According to HSE06, MgZn2N2 (space group P-3m1, #164) has a volume per atom of 11 Å³/atom.
According to r²SCAN+rVV10, K2S2 (space group P-62m, #189) has a volume per atom of 30 Å³/atom.
According to r2SCAN, Mg3Sc2Al8Te8S10 (space group R-3m, #166) has a volume per atom of 27 Å³/atom.
At the r2SCAN level, Bi2P3N7 (space group P-42_1m, #113) shows a volume per atom of 12 Å³/atom.
According to LDA, LaNiSi2 (space group Cmcm) has a volume per atom of 17 Å³/atom.
According to r2SCAN, Ti3Mo2Si3C (space group P6_3/mcm, #193) has a volume per atom of 14 Å³/atom.
At the r²SCAN+U level, spinel ZnFe2O4 (space group Fd-3m, #227) shows a volume per atom of 11 Å³/atom. Experimentally, ZnFe2O4 (Fd-3m) has a volume of 10.74 Å³/atom (diffraction).
According to r²SCAN+rVV10, MgCdTeSe (space group R3m, #160) has a volume per atom of 30 Å³/atom.